DFT results

- rhombohedral SnBiSbTe₄ (R3m, No. 160), two-dimensional (2D) nanosheet, 2 ML: optB88-vdW calculated band gap 0.5 eV
- trigonal BeZnO₂ (P3m1, No. 156), neutral vacant zinc site, supercell of 36 atoms: PBEsol (remark: doubtful: the moment doesn't fit the electron count, so bands are partly filled on this k-mesh) net spin moment of the cell 1.853 μB, largest spin moment on one atom 0.346 μB
- tetragonal LaBiOSe₂ (P4/nmm, No. 129): PBEsol lattice constant a 4.093 Å, lattice constant c 14.60 Å, density 7.083 g/cm³, mean distance to the nearest neighbour 2.594 Å, shortest distance between two atoms 2.376 Å [observed: a = 4.157, c = 14.107 Å (powder)]
- NaCl-type BaS(110) surface, thickness t = 11.2 Å: revPBE+D3 electron affinity 1.2 eV [observed: BaS (cubic, Fm-3m): electron affinity 0.84 eV (800 K)]